## monoclinic ZrO$_{2}$(1 1 0) surface, 10.9 Å thick film
r2SCAN results
calculated lowest direct band-gap energy E$_{dir}$: 4.247 eV
lab value: bulk ZrO2 (monoclinic, P21/c): smallest direct gap 5.3 eV (electron energy loss spectroscopy)